Simulation summary

TaInSe2 (space group P-6m2); rSCAN (remark: doubtful: it includes the strain energy of another functional's geometry); ΔEf: -0.75 eV atom⁻¹
GeC, two-dimensional (2D) nanosheet, two layers, parallel, C over a hollow; GFN1-xTB (tight binding); interlayer binding energy of the bilayer: 0.169 J/m²
AsSbSe2Te, two-dimensional (2D) nanosheet, two layers, parallel, Se over Se; HSE06@PBE (remark: doubtful); valence band maximum below the vacuum level: 5.51 eV
Mg2Zn2S3Te (space group Pmm2); HSE06@PBE; calculated bandgap energy: 1.84 eV
BiSbSeTe2, sheet; LDA; calculated min. direct gap: 0.938 eV
NaAgO (space group P-42m), 2 + 2 superlattice; PBEsol; ΔEf: -0.62 eV atom⁻¹
NaAgTe (space group P4/nmm); LDA (remark: doubtful: the gap is so narrow that the bands may be inverted); mh* (harmonic average over directions): 0.120 m_0
Ga2AlInP4 (space group P222), 3 + 3 superlattice; HSE06@PBE; calculated bandgap energy: 2.09 eV
MoWGe2Si2 (space group Cmmm), 1 + 1 superlattice; rSCAN (remark: doubtful: it includes the strain energy of another functional's geometry); ΔEf: -0.17 eV atom⁻¹
Ir2Cu3Ni3 (space group P2/c), 2 + 2 superlattice; PBE; net spin moment: 0.24 μB per atom
PtClBr, two-dimensional (2D) nanosheet; PW91 (remark: doubtful); vacuum work function: 5.33 eV
Zr2CN (space group P-6m2), 2 + 2 superlattice; PBEsol; density: 7.036 g cm⁻³; mean nearest-neighbour (NN) spacing: 2.284 Å; a: 3.216 Å; c: 10.99 Å; average distance between N and its 6 nearest neighbours: 2.320 Å; average distance between C and its 6 nearest neighbours: 2.300 Å
NiClBr, two-dimensional (2D) nanosheet, two layers, turned 180°, Cl over Br; PBEsol+U; net spin moment: 0.67 μB per atom
InGaS2, sheet, two layers, turned 180°, S over a hollow; LDA (remark: doubtful); valence band maximum below the vacuum level: 6.38 eV
Sn2Ge2SSe3 (space group Pm), 4 + 4 superlattice; rev-vdW-DF2; average distance between Ge and its 3 nearest neighbours: 2.593 Å; average distance between Sn and its 3 nearest neighbours: 2.759 Å
HfZr2MoN4 (space group Cm); r²SCAN; volume: 11.8 Å3/atom
Sb2SeTe2, two-dimensional (2D) nanosheet, two layers, turned 180°, Se over Te; PBE+D3(BJ); interlayer binding energy of the bilayer: 0.235 J/m²
Cd3ZnS2TeSe (space group Pm), 1 + 1 superlattice; Stillinger-Weber (force field); elastic Debye temperature θD: 278.4 K
AsSI (space group Pnma); LDA; conduction-band effective mass: 0.23 m_0
TiSeTe, two-dimensional (2D) nanosheet; PBE+D3(BJ); calculated bandgap energy: 0.00 eV
HfZrCN (space group C2/m), 1 + 1 superlattice; PET-OMAD-S (machine-learned potential); ΔEf: -1.54 eV atom⁻¹
Ta (space group Im-3m); LDA; density of states within about 0.4 eV of the Fermi energy: 1.250 states/eV per atom; Drude ħω_p (rms average over x, y and z): 9.161 eV; mean ρ0 × λ over crystal directions: 4.094 10⁻¹⁶ Ω m² [lab value: plasma energy 7.2 eV (295 K, Drude fit)]
CdF2, two-dimensional (2D) nanosheet, two layers, turned 180°, F over Cd; PBE+D3(BJ) (remark: doubtful); valence band maximum below the vacuum level: 8.46 eV
RuPtNi2Si4 (space group Pm); LDA (remark: doubtful: it includes the strain energy of another functional's geometry); ΔEf: -0.63 eV atom⁻¹
Zn4Se2TeS (space group Pm), 2 + 2 superlattice; optB88-vdW; calculated bandgap energy: 0.59 eV
LiMg (space group P-3m1), 2 + 2 superlattice; PBEsol (remark: doubtful); volume: 21.3 Å3/atom
Mg2SSe (space group Pmc2_1); PBE; volume: 24.9 Å3/atom
TiW2VC2 (space group Pm); PET-MAD-S 1.6 (machine-learned potential); volume: 12.1 Å3/atom
TaNbN2 (space group P-6m2); rSCAN; volume: 10.8 Å3/atom
GaS, two-dimensional (2D) nanosheet, two layers, turned 180°, S over Ga; r2SCAN+D3(BJ); valence band maximum below the vacuum level: 6.26 eV
ZrTe2, sheet, two layers, turned 180°, Te over a deeper Te; LDA (remark: doubtful); vacuum work function: 5.13 eV
MoSeTe, two-dimensional (2D) nanosheet, two layers, turned 180°, Se over Te; LDA (remark: doubtful); valence band maximum below the vacuum level: 4.39 eV